Calculated properties

Calculations on InCd2AgSe4 (space group I-42m, #121) with PBEsol yield a lattice constant a of 6.084 Å, a lattice constant c of 12.02 Å, a density of 5.699 g/cm³ and a mean distance to the nearest neighbour of 2.614 Å.
With PBEsol, we obtain for PdCo2Fe5 (space group I-4m2, #119) (under biaxial strain of +0.5% in the (001) plane) a lattice constant a of 4.015 Å, a lattice constant c of 11.64 Å, a density of 8.911 g/cm³, a mean distance to the nearest neighbour of 2.449 Å, a shortest distance from Pd to its first shell of neighbours of 2.515 Å and a longest distance from Pd to its first shell of neighbours of 2.916 Å.
Calculations on Al2Ga3N2As3 (space group Cm, #8) with r2SCAN yield a lattice constant a of 19.07 Å, a lattice constant b of 3.652 Å, a lattice constant c of 5.134 Å, a density of 4.971 g/cm³, a mean distance to the nearest neighbour of 2.106 Å and a β of the conventional cell of 105.4 °.
Calculations on C6H6O7 (space group P2_12_12_1, #19) with r2SCAN+D3(BJ) yield a lattice constant a of 6.205 Å, a lattice constant b of 8.445 Å, a lattice constant c of 13.30 Å, a density of 1.812 g/cm³, a mean distance to the nearest neighbour of 1.128 Å and a shortest distance from O to its first shell of neighbours of 0.984 Å. When it is measured, a = 6.266, b = 8.659, c = 13.504 Å (292 K, diffraction, on the paper's own axes).